DFT results

Cd2F6Hg in #71, -1% biaxial strain parallel to (100) by SevenNet-l3i5 (machine-learned potential) => volume per atom 14 Å^3/atom
MoSSe in P-3m1 by PET-MAD-S 1.6+D3(BJ) (machine-learned potential) => energy difference ΔE with respect to the P3m1 ordered configuration 0.027 meV/atom
GaInSSe in #187, P = 2 GPa by r2SCAN0 => calculated E_gap 2.5 eV
Bi5SbSe4Te5 in #8 by PBE+D3(BJ) => lattice constant a 22.12 Å, b-axis length 4.260 Å, c 10.98 Å, density ρ 7.590 g cm⁻³, mean distance to the closest neighbouring atom 2.959 Å, angle β between the conventional lattice vectors a and c 116.3 °
LaSi2Zn3 in #191 by LDA (VWN) => density of states N(E) averaged over approximately E_F ± 0.2 eV 0.454 states/eV per atom
Pt2GeSi in Pmn21, -1% biaxial strain in the (010) plane by PBEsol => lattice constant a 3.590 Å, b-axis length 5.781 Å, c 5.941 Å, density ρ 13.22 g cm⁻³, mean distance to the closest neighbouring atom 2.464 Å, minimum first-shell coordination distance d_min of Pt 2.423 Å
CsRbCa2Cl6 in P4/mmm by PBEsol => E_f -2.3 eV atom⁻¹
AgCl2Li in #166 by PBE => effective mass of electrons 0.39 m0
Cu7Ni in #65, P = 4 GPa by PBE => calculated E_gap 0.0 eV
CdO4Sn3 in #99 by rev-vdW-DF2 => volume per atom 17 Å^3/atom
copper in #225 by r2SCAN => bulk modulus K 164 GPa; vs lab value: bulk modulus = 140 GPa (cold-drawn)
CdO3V in #63, Cmc21 symmetry before relaxation by r2SCAN => volume per atom 16 Å^3/atom; vs lab value: CdO3V (Pnma): volume = 13.39 Å³/atom (diffraction)
B2 CoGa in #221 by r2SCAN => volume per atom 11 Å^3/atom; vs lab value: volume = 11.92 Å³/atom (diffraction)
Si4W3Zr in #25 by PBEsol => density ρ 10.23 g cm⁻³, lattice constant a 3.088 Å, W-site bond distance averaged over the first neighbor shell 2.789 Å
NbOS, ultrathin sheet, under an in-plane biaxial strain of +2.4% by r2SCAN => density of states N(E) averaged over approximately E_F ± 0.2 eV 1.148 states/eV per atom, E_strain 20.31 meV/atom, mean in-plane 2D stress (positive = tensile) 4.672 N/m
HfO8TiZr2 in #25, P = 6 GPa by LDA => volume per atom 10 Å^3/atom
Ag3IBr2 in P-3m1 by PBE => bulk modulus K 37 GPa
rock-salt BaS in Fm-3m by LDA => E_f -2.3 eV atom⁻¹; vs lab value: formation enthalpy = -443.5 kJ/mol (NaCl type, 298 K)
B2 AlPd in #221, -1% biaxial strain parallel to (110) by MACE-MPA-0 (machine-learned potential) => volume per atom 14 Å^3/atom
CHfSiSn in #156 by PBE => volume per atom 19 Å^3/atom
rock-salt zirconium mononitride in #225 by PBEsol (remark: without LO-TO splitting) => top zone-centre optical mode 500 cm⁻¹
BaHfN2 in #160, +2.4% biaxial strain parallel to (0001) by PBEsol => volume per atom 20 Å^3/atom
PbSSeSn in #160 by r2SCAN (remark: doubtful) => c 20.98 Å
BaPbHf2O6 in P4/mmm, -3% biaxial strain in the (001) plane, other dimensions held by PBE0@PBE => calculated E_gap 5.6 eV